rhombohedral Ba2BiTaO6, pressure: 4 GPa by EV93 → calculated energy gap 2.7 eV; vs experiment: Ba2BiTaO6 (R-3): band gap = 3.2 eV (film, 40 nm, optical absorption)
tetragonal Cu2MnGeS4 (I-42m, no. 121), ε_biax = +1% in the (001) plane by PBEsol+DMFT → calculated energy gap 1.3 eV; vs experiment: unstrained Cu2MnGeS4 (Pmn21): band gap = 1.9 eV
tetragonal Pb2CdSnS4 (P4mm, no. 99), ε_biax = +0.5% in the (001) plane by LAK → calculated energy gap 0.2 eV
rhombohedral NaFeF6 (R-3, no. 148) by RS-DDH → calculated energy gap 4.5 eV
tetragonal SrLaRu2Ge2 (P4mm, no. 99), +6.75% [100]/[001] shear strain by HSE06 → calculated energy gap 0.0 eV
chalcopyrite magnesium silicon phosphide, uniaxially strained by -0.5% along [100] by r²SCAN → calculated energy gap 1.6 eV; vs experiment: unstrained MgSiP2 (chalcopyrite, I-42d): band gap = 2.34 eV (UV-vis-NIR transmittance)
LiNbO3-type zinc metagermanate, ε_biax = -0.8% in the (11-20) plane by HSE06 → calculated energy gap 3.7 eV
In2SeS (P-6m2) by r2SCAN+D4 → calculated energy gap 1.0 eV
trigonal lanthanum titanium trioxide (LaTiO3) (P3m1, no. 156) by PBEsol → calculated energy gap 0.0 eV; vs experiment: LaTiO3 (orthorhombic perovskite, Pnma): band gap = 0.2 eV (Mott gap)
monoclinic FeCoNi2B4 (Pm, no. 6), uniaxially strained by -3% along [100] by LDA → calculated energy gap 0.0 eV
monoclinic Ba2Bi2O5 (P2_1/c, no. 14), uniaxially strained by +0.75% along [010] by HSE06 → calculated energy gap 2.9 eV
tetragonal InPbTe2 (P4/mmm, no. 123), cell parameters taken from InGeTe2 by HSE06 → calculated energy gap 0.0 eV
vacancy-ordered double perovskite Rb2SeBr6 (Fm-3m), at 4 GPa by r2SCAN0 → calculated energy gap 2.9 eV
orthorhombic ordered Sr0.5Ca0.5MgZnGe2 (C222, no. 21), uniaxially strained by -1% along [001] by PBEsol → calculated energy gap 0.0 eV
tetragonal Zr8In4GaSn3 (I4/mmm, no. 139) by vdW-DF2 → calculated energy gap 0.0 eV
orthorhombic CuCo5 (Cmmm, no. 65), ε_biax = +2.25% in the (100) plane by HSE06 → calculated energy gap 0.0 eV